DFT results

| crystal | space group | case | theory | volume [Å³/atom] | lab value |
|---|---|---|---|---|---|
| scandium aluminum fluoride ScAlF₆ | Fm-3m, cubic | - | r2SCAN | 13.9 | - |
| Rh5Si3 | Pbam | - | r2SCAN | 13.2 | - |
| SrSn(PO₄)₂ | C2/m, monoclinic | - | r2SCAN+rVV10 | 13.1 | SrSn(PO4)2 (C2/c): volume = 13.23 Å³/atom (293 K, diffraction) |
| Sc3Ni4Ge4 | Immm | - | r2SCAN | 14.9 | - |
| nickel(II) metavanadate (NiV₂O₆) | C2/c, monoclinic | - | r2SCAN+U+rVV10 | 12.9 | NiV2O6 (P-1): volume = 10.88 Å³/atom (diffraction) |
| NaGeTe₂ | P-1, triclinic | - | r2SCAN+rVV10 | 32.2 | - |
| CaCu2Zn9 | I41/amd | - | r2SCAN | 15.0 | - |
| anti-B-sesquioxide-type Mg3N2 | C2/m | - | r2SCAN | 11.5 | - |
| Mn24Si8O32BrF15 | P1 | - | r2SCAN+U | 12.3 | - |
| intermetallic Pd₈Au₂Al | C2/m, monoclinic | - | r2SCAN | 15.2 | - |
| intermetallic AcAu | Cmcm, orthorhombic | treated as non-magnetic | r2SCAN | 30.6 | - |
| intermetallic W₇Ni₆ | R-3m, rhombohedral | - | r2SCAN | 13.2 | - |
| gadolinium tantalum oxide GdTa₃O₉ | P2₁/m, monoclinic | - | r2SCAN+rVV10 | 12.4 | - |
| intermetallic CaMg₈Cu₄ | I4/mmm, tetragonal | - | r2SCAN | 18.8 | - |
| Ca23GaZr4O32 | Cm | - | r2SCAN0 | 14.4 | - |
| intermetallic Gd₂Zn | I4/mmm, tetragonal | - | r2SCAN | 26.6 | - |
| WRh5 | Cmmm | - | r2SCAN | 14.0 | - |
| yttrium indium aluminum telluride Y₇In₈AlTe₁₆ | R-3m, rhombohedral | - | HSEsol | 32.1 | - |
| strontium gallium oxide Sr₃Ga₂O₆ | P1, triclinic | - | r2SCAN0 | 15.9 | - |
| ScInTe3 | Cmc21 | - | optB86b-vdW | 32.6 | - |
| Mn8Ge | Fmmm | - | r2SCAN | 14.8 | - |
| barium silver gallium selenide Ba₇AgGa₅Se₁₅ | P31c, trigonal | - | r2SCAN+rVV10 | 29.0 | - |
| titanium niobium germanide Ti₄NbGe₃ | I4/mcm, tetragonal | - | r2SCAN | 16.1 | - |
| rock-salt barium monoxide | Fm-3m, cubic | - | r2SCAN+rVV10 | 21.0 | - |